{"compound": "GaBe2CuTe4", "space_group": "#82", "method": "DFT-r2SCAN", "V/N [Å³/atom]": 24.8}
{"compound": "MoCa3O6", "space_group": "#14", "system": "(011) face", "method": "DFT-r2SCAN", "surface energy [J m⁻²]": 1.12}
{"compound": "ZnAg2SiTe4", "space_group": "#121", "method": "DFT-HSE06", "computed Eg (direct) [eV]": 0.96, "computed band gap with SOC [eV]": 0.72}
{"compound": "InZnAsTe", "space_group": "#160", "system": "(11-20) face", "method": "r2SCAN+rVV10", "VBM depth below vacuum [eV]": 5.26}
{"compound": "Al2Ca3Si2", "space_group": "#71", "method": "DFT-r2SCAN", "V/N [Å³/atom]": 24.4, "measured": "volume = 23.85 Å³/atom (diffraction)"}
{"compound": "LiScO2 (lithium scandate)", "space_group": "#141", "method": "DFT-r2SCAN", "formation energy per atom [eV atom⁻¹]": -3.26}
{"compound": "Zn4CdTe4S", "space_group": "#44", "method": "r2SCAN+rVV10", "remark": "no self-trapped carrier was found", "hole self-trapping energy [eV]": 0.00}
{"compound": "Cu2HgSiTe2Se2", "space_group": "C2", "method": "DFT-r2SCAN", "net spin moment [μ_B/atom]": 0.00}